Mn₂Ag₄GaSi in R-3m, no. 166; DFT-LDA (remark: doubtful: it includes the strain energy of another functional's geometry); ΔEf: 0.31 eV/atom
La₂PbTiO₆ in P4/mmm, no. 123; r2SCAN meta-GGA; ΔEf: -2.61 eV/atom
Na₂GaBC₂ in P-6m2, no. 187; SevenNet-0 (machine-learned potential); wavenumber of the lowest-lying optical phonon at the Brillouin zone centre (negative if imaginary): -183.4 cm^-1
TiRuO₃ in R3c, no. 161, P = 2.5 GPa; r2SCAN meta-GGA; theoretical band gap: 0.62 eV
BC8 Si; B3LYP; theoretical band gap: 0.00 eV [observed: band gap = 0.03 eV (far-infrared transmission)]
Al3As2P in Cmc21; DFT (PBEsol) (remark: without LO-TO splitting); highest optical phonon frequency at Γ: 420 cm^-1
MgCd₂HgTe₄ in Pm, no. 6, -1.5% uniaxial deformation along [010]; HSE06@PBE; theoretical band gap: 1.39 eV
MgCd₃S₂Se₂ in Amm2, no. 38, biaxially strained by -2.4% in the (010) plane; SevenNet-0 (machine-learned potential); energy difference ΔE with respect to the unstrained lattice: 6.389 meV atom⁻¹; average in-plane normal stress (+ tensile, − compressive): -1.554 GPa
cubic CsO₄Cl, biaxially strained by +3.6% in the (111) plane; revPBE; average volume per atom: 23.9 Å^3/atom [observed: unstrained CsO4Cl (F-43m): volume = 21.01 Å³/atom (diffraction)]
LaYAl₂O₆ in R32, no. 155, biaxially strained by -0.5% in the (0001) plane; MACE-MPA-0 (machine-learned potential); average volume per atom: 10.7 Å^3/atom
HfWO₄ in P4/mmm, no. 123, biaxially strained by +3% in the (110) plane; DFT (PBEsol); theoretical band gap: 0.00 eV
PbZnS₂ in P-6m2, no. 187; rev-vdW-DF2; average volume per atom: 28.3 Å^3/atom
Cu₂Sb₃Sn in Amm2, no. 38, P = 1.5 GPa; r2SCAN+D3(BJ); density of states within about 0.2 eV of the Fermi energy: 0.376 states/eV per atom
CuLaC₂O₆ in R-3, no. 148; PBE+U+D3 (remark: doubtful); harmonic mean of the directional hole effective masses: 4.697 m_e
Y₂ScInN₄ in R-3m, no. 166, biaxially strained by +1% in the (10-10) plane; DFT (PBE); harmonic mean of the directional hole effective masses: 0.436 m_e; energy difference ΔE with respect to the unstrained lattice: 2.696 meV atom⁻¹; average in-plane normal stress (+ tensile, − compressive): 3.289 GPa
Eu2BO3I in P21/c; PBE+U; net magnetization: 2.00 Bohr magnetons per atom
ScTaO4 in P-4m2, at 10 GPa; DFT (PBEsol); average volume per atom: 10.0 Å^3/atom
Co3Ni2Si10 in C2/m, -3% uniaxial strain along [010]; MACE-MPA-0 (machine-learned potential); energy difference ΔE with respect to the unstrained lattice: 6.926 meV atom⁻¹; uniaxial stress (tension positive): -5.363 GPa
Er₆Fe₁₆Si₇ in Fm-3m, no. 225; DFT (PBE); lattice parameter a: 11.71 Å
TiMoN₂ in P-6m2, no. 187; PET-OMat-S (machine-learned potential); average volume per atom: 9.9 Å^3/atom
KAuS in Cmcm, no. 63, -2.4% uniaxial deformation along [001]; LDA (VWN); harmonic mean of the directional hole effective masses: 0.807 m_e
H₂MnO₂, isolated sheet, isotropic in-plane strain of -1%; PW91; max. atomic spin moment ms: 4.598 μ_B; energy difference ΔE with respect to the unstrained lattice: 0.919 meV atom⁻¹; mean in-plane stress (σxx + σyy)/2 (negative in compression): -0.812 N/m
InAlSb₂ in P3m1, no. 156; PBE+D3; average volume per atom: 32.7 Å^3/atom
Ge₂V₂Te₅ in P-3m1, no. 164, biaxially strained by -1.5% in the (0001) plane; r2SCAN meta-GGA; net magnetization: 0.46 Bohr magnetons per atom